First-principles data

GeSb2Te4 (R3m) by HISS => calculated largest gap near EF 0.442 eV, calculated energy of the lowest unoccupied state relative to the highest occupied state 0.442 eV
Nb2Co2GaBi (I-42d), neutral Bi vacancy, 24-atom cell by HSE06 hybrid DFT => calculated largest gap near EF 0.393 eV, calculated energy of the lowest unoccupied state relative to the highest occupied state 0.000 eV
powellite (calcium molybdate), substitutional palladium on the calcium site, 1/4 substitution by DD-RSH-CAM => calculated largest gap near EF 5.568 eV, calculated energy of the lowest unoccupied state relative to the highest occupied state 5.568 eV, net spin magnetic moment per cell 2 μB, maximum local spin moment 1.557 μB [experimental value: undoped CaMoO4 (I41/a): band gap = 4.76 eV (single crystal, optical absorption edge)]
orthorhombic Sb2Se3 (Pnma), P substituting for Se (3-fold site), 1 in 24 by r²SCAN+D3(BJ) => calculated largest gap near EF 0.920 eV, calculated energy of the lowest unoccupied state relative to the highest occupied state 0.000 eV [experimental value: undoped Sb2Se3 (orthorhombic, Pnma): band gap = 1.2 eV (0 K, approximate)]
ordered PbS₀.₅Se₀.₅ (Cm, no. 8), neutral interstitial hydrogen, 36 atoms/cell by HSE06 hybrid DFT => calculated largest gap near EF 0.751 eV, calculated energy of the lowest unoccupied state relative to the highest occupied state 0.000 eV [experimental value: undoped PbS0.5Se0.5 (alloy, Fm-3m): band gap = 0.33 eV (300 K)]
CaV₂O₆ (calcium metavanadate) (C2/m, no. 12) by DD-PBE0 => calculated largest gap near EF 5.493 eV, calculated energy of the lowest unoccupied state relative to the highest occupied state 5.493 eV
MnGa₂S₂Se₂ (P1, no. 1), neutral selenium monovacancy (site 1 of 2), 35 atoms/cell by HISS => calculated largest gap near EF 3.181 eV, calculated energy of the lowest unoccupied state relative to the highest occupied state 3.181 eV, net spin magnetic moment per cell 25 μB, maximum local spin moment 4.570 μB
MoSSe (Pmma) by HSE06+D3(BJ) => calculated largest gap near EF 1.306 eV, calculated energy of the lowest unoccupied state relative to the highest occupied state 1.306 eV [experimental value: MoSSe (P3m1): optical gap = 1.78 eV (film, 1 layer, 0 K, photoluminescence of the neutral exciton)]